compound, space group, system, theory, remark, result, observed
body-centered cubic niobium, -, at 12 GPa, revTPSS, -, volume 16.7 Å³ per atom, Nb (Im-3m) at ambient pressure: volume 17.98 Å³/atom (diffraction)
rock-salt lithium chloride, -, -, GW (G0W0@LDA), -, calculated band gap 9.04 eV, band gap 9.4 eV (NaCl structure)
ordered SnS1.5Se0.5, P3m1, -, r²SCAN+D3(BJ), -, calculated smallest direct gap 1.353 eV, -
SbTiNbO6, P-1, -1% biaxial strain in the (001) plane, PBEsol, doubtful, electron effective mass 2.16 electron masses, -
NaScZr2O6, I-42m, -, SevenNet-l3i5 (machine-learned potential), -, volume 13.0 Å³ per atom, -
wurtzite magnesium telluride, P6_3mc, +0.75% biaxial strain in the (0001) plane, rSCAN, -, electron effective mass 0.19 electron masses, -
HfZr3Se8, Pmm2, -, PBE, -, formation energy -1.07 eV per atom, -
InGa4P2As3, R3m, -, PET-MAD-S 1.6 (machine-learned potential), -, volume 22.9 Å³ per atom, -
EuSrVO4, I4mm, -, PBEsol, -, volume 12.7 Å³ per atom, -
Mg3S2Se, I-4m2, -, PBE+D3(BJ), -, volume 24.0 Å³ per atom, -
RhCo3, P-6m2, -, PBEsol, -, magnetic moment 1.42 μB per atom, -
ordered Hf0.5Zr0.5S2, I4_1/a, -, PBEsol, -, density 5.496 g/cm³; mean distance to the nearest neighbour 2.488 Å; lattice constant a 6.161 Å; lattice constant c 12.67 Å; shortest distance from Zr to another atom 2.593 Å, -